First-principles data

At the DFT-LDA level, 16H polytype of CdI2 [P63mc] shows a calculated Eg^dir of 2.251 eV. In the lab, CdI2 (4-layer polytype, P-3m1) shows a smallest direct gap of 3.6 eV (film, 150 nm, 295 K, optical absorption). According to r2SCAN+D3(BJ), a neutral Al interstitial in CaAl2Se4 [Cccm] (28-atom cell) (remark: doubtful) has a net spin magnetization integrated over the cell of 0.500 μ_B and a max. atomic spin moment ms of 0.174 μ_B. At the DFT (PBEsol) level, V(Al)⁰ (5-fold site) in tetragonal ordered SrPt₂Ga₀.₅Al₁.₅ [P-4m2] (30-atom supercell, elemental reference states) shows a defect formation energy of 2.26 eV. According to OFR2, V(Ta)⁰ (site 1 of 2) in tetragonal ZrTa₃C₄ [I4/mmm] (cell size N_atoms = 40) has a DOS near EF (about ±0.4 eV) of 0.263 states/eV per atom.